crystal & symmetry & case & method & remark & result & experiment \\
\hline
monoclinic ordered Cs₁.₅Rb₀.₅HgSn & Pm, monoclinic & barium-on-rubidium substitution, 1 in 4 & TASK & - & calculated widest DOS gap near the Fermi level EF 0.659 eV; calculated E_gap (HOMO-LUMO) 0.000 eV & - \\
Ba2BO3Br & P-3m1 & Ge substituting for B, 1 in 6 & TM & - & calculated widest DOS gap near the Fermi level EF 1.890 eV; calculated E_gap (HOMO-LUMO) 0.777 eV & - \\
BaO2 & Cmce & - & DD-RSH-CAM & - & calculated widest DOS gap near the Fermi level EF 6.253 eV; calculated E_gap (HOMO-LUMO) 6.253 eV & - \\
K2AlH5 & P4/mmm & - & r2SCAN+rVV10 & - & calculated widest DOS gap near the Fermi level EF 2.617 eV; calculated E_gap (HOMO-LUMO) 2.617 eV & - \\
Ca2SnGeSe4 & P2/m & Li substituting for Ge, 1 in 4 & HSE06 hybrid DFT & - & calculated widest DOS gap near the Fermi level EF 1.686 eV; calculated E_gap (HOMO-LUMO) 0.000 eV & - \\
monoclinic Ga₇P₄As₃ & Cm, monoclinic & - & DFT (PBEsol) & - & calculated widest DOS gap near the Fermi level EF 1.045 eV; calculated E_gap (HOMO-LUMO) 1.045 eV & - \\
monoclinic lanthanum cobalt nitride (LaCoN₃) & C2/m, monoclinic & - & r2SCAN+rVV10 & doubtful: the cells may be in different spin or electronic states, so their differences needn't come from the stated change & calculated widest DOS gap near the Fermi level EF 0.662 eV; calculated E_gap (HOMO-LUMO) 0.662 eV & - \\
Sc6InN7 & I4/mmm & O substituting for N (site 2 of 4), 14.3% O & HSE06 hybrid DFT & - & calculated widest DOS gap near the Fermi level EF 0.390 eV; calculated E_gap (HOMO-LUMO) 0.000 eV & - \\
monoclinic indium gallium aluminum nitride (InGaAlN₃) & Cc, monoclinic & silicon-on-nitrogen substitution (next to 1 Al, 2 Ga and 1 In), 4.17% Si & DFT-LDA & doubtful & calculated widest DOS gap near the Fermi level EF 0.495 eV & - \\
orthorhombic rubidium silver vanadium selenide (Rb₂AgVSe₄) & Fddd, orthorhombic & - & DFT (PBEsol) & - & calculated widest DOS gap near the Fermi level EF 1.003 eV; calculated E_gap (HOMO-LUMO) 1.003 eV & - \\
cubic barium titanium tin oxide (Ba₂TiSnO₆) & Fm-3m, cubic & phosphorus-on-oxygen substitution, 1 in 24 & HSE03 & doubtful: the run may have ended in a false, metastable or unconverged electronic or spin state & calculated widest DOS gap near the Fermi level EF 1.912 eV; calculated E_gap (HOMO-LUMO) 0.000 eV & - \\
Sr2GeSe4 & Ama2 & Bi substituting for Se (3-fold site), 1 in 16 & HSE06 hybrid DFT & - & calculated widest DOS gap near the Fermi level EF 0.992 eV; calculated E_gap (HOMO-LUMO) 0.992 eV; total spin magnetic moment of the cell 1 μB; largest atomic spin magnetic moment 0.314 μB & undoped Sr2GeSe4 (Ama2): band gap 2.0 eV (optical) \\
rhombohedral Rb₂FeSe₂O₆ & R-3m, rhombohedral & - & M08-HX & doubtful & calculated widest DOS gap near the Fermi level EF 7.364 eV & - \\
monoclinic ordered Cd₀.₂Zn₀.₈Se₀.₂Te₀.₈ & Cm, monoclinic & - & HSE06 hybrid DFT & - & calculated widest DOS gap near the Fermi level EF 1.901 eV; calculated E_gap (HOMO-LUMO) 1.901 eV & - \\
P & - & Te substituting for P in a sheet, 1 in 48 & r2SCAN meta-GGA & - & calculated widest DOS gap near the Fermi level EF 0.646 eV; calculated E_gap (HOMO-LUMO) 0.000 eV & - \\
monoclinic SnS (tin monosulfide) & P2₁/m, monoclinic & neutral vacancy on the sulfur sublattice, 32-atom cell & r2SCAN meta-GGA & - & calculated widest DOS gap near the Fermi level EF 0.589 eV; calculated E_gap (HOMO-LUMO) 0.589 eV & undoped SnS (Pnma): band gap 1.09 eV (300 K, indirect) \\
rhombohedral KLaS₂ (potassium lanthanum sulfide) & R-3m, rhombohedral & yttrium-on-lanthanum substitution, 1 in 7 & HISS & - & calculated widest DOS gap near the Fermi level EF 3.869 eV; calculated E_gap (HOMO-LUMO) 3.869 eV & KLaS2 (R-3m): band gap 3.82 eV (doped, band edge in photoluminescence excitation) \\
alpha-calcium fluoride & - & - & B3LYP & - & calculated widest DOS gap near the Fermi level EF 9.695 eV; calculated E_gap (HOMO-LUMO) 9.695 eV & band gap 12.1 eV \\
ScGa2AlN4 & P-4m2 & neutral Ga vacancy, 32-atom cell & DD-RSH-CAM & doubtful: a hybrid seldom loses a moment, so this one has probably kept a false state from its start & calculated widest DOS gap near the Fermi level EF 1.688 eV; calculated E_gap (HOMO-LUMO) 0.000 eV; total spin magnetic moment of the cell 0.000 μB; largest atomic spin magnetic moment 0.000 μB & - \\
Ga6PAs4Sb & Cm & neutral As-on-Ga antisite (site 6 of 6), 36-atom cell & DFT (PBEsol) & - & calculated widest DOS gap near the Fermi level EF 0.261 eV; calculated E_gap (HOMO-LUMO) 0.261 eV & - \\
orthorhombic ordered Ga₀.₈Al₀.₂As₀.₂Sb₀.₈ & Imm2, orthorhombic & - & r2SCAN+rVV10 & - & calculated widest DOS gap near the Fermi level EF 0.589 eV; calculated E_gap (HOMO-LUMO) 0.589 eV & - \\
α-strontium metasilicate & - & - & HSE06 hybrid DFT & - & calculated widest DOS gap near the Fermi level EF 6.421 eV; calculated E_gap (HOMO-LUMO) 6.421 eV & - \\
tetragonal YAlO₂S & P4mm, tetragonal & - & HSE06 hybrid DFT & - & calculated widest DOS gap near the Fermi level EF 4.669 eV; calculated E_gap (HOMO-LUMO) 4.669 eV & - \\
tetragonal rubidium copper fluoride (Rb₂CuF₅) & P4/mmm, tetragonal & neutral vacancy on the rubidium sublattice, 32-atom cell & HSE06 hybrid DFT & doubtful & calculated widest DOS gap near the Fermi level EF 0.356 eV; calculated E_gap (HOMO-LUMO) 0.000 eV; total spin magnetic moment of the cell 5 μB; largest atomic spin magnetic moment 0.883 μB & - \\
monoclinic lanthanum yttrium scandium oxide (La₂YScO₆) & Pm, monoclinic & neutral vacancy on the oxygen sublattice (site 6 of 6), 30-atom cell & r2SCAN meta-GGA & - & calculated widest DOS gap near the Fermi level EF 3.214 eV; calculated E_gap (HOMO-LUMO) 0.701 eV & - \\
monoclinic lead tin mercury sulfide (Pb₂Sn₂HgS₅) & Cm, monoclinic & chlorine-on-sulfur substitution (site 5 of 5), 1 in 15 & DFT (PBEsol) & - & calculated widest DOS gap near the Fermi level EF 0.525 eV; calculated E_gap (HOMO-LUMO) 0.000 eV & - \\
rhombohedral Te₄O₉ & R-3, rhombohedral & arsenic-on-tellurium substitution (6-fold site), 1 in 8 & HSE06+D3(BJ) & - & calculated widest DOS gap near the Fermi level EF 3.330 eV; calculated E_gap (HOMO-LUMO) 0.000 eV & - \\
CsSiTe3 & Cc & - & MS0 & - & calculated widest DOS gap near the Fermi level EF 1.767 eV; calculated E_gap (HOMO-LUMO) 1.767 eV & - \\
Pb3S2Te & P-1 & neutral Pb vacancy (next to 5 S and 1 Te), 24-atom cell & HSE06 hybrid DFT & - & calculated widest DOS gap near the Fermi level EF 1.053 eV; calculated E_gap (HOMO-LUMO) 0.000 eV & - \\
trigonal ordered Mg₀.₃₇₅Cd₀.₁₂₅Zn₀.₅S & P3m1, trigonal & bismuth-on-magnesium substitution (site 1 of 3), 1 in 9 & r2SCAN+D4 & - & calculated widest DOS gap near the Fermi level EF 1.269 eV; calculated E_gap (HOMO-LUMO) 0.000 eV & - \\
trigonal LaPtSbO₆ & P312, trigonal & neutral vacancy on the platinum sublattice, 54-atom cell & PBE0 & - & calculated widest DOS gap near the Fermi level EF 3.444 eV; calculated E_gap (HOMO-LUMO) 0.000 eV; total spin magnetic moment of the cell 4 μB; largest atomic spin magnetic moment 0.323 μB & - \\
monoclinic SiS₂ (silicon disulfide) & P2₁/c, monoclinic & - & HSE06+D3(BJ) & - & calculated widest DOS gap near the Fermi level EF 4.081 eV; calculated E_gap (HOMO-LUMO) 4.081 eV & - \\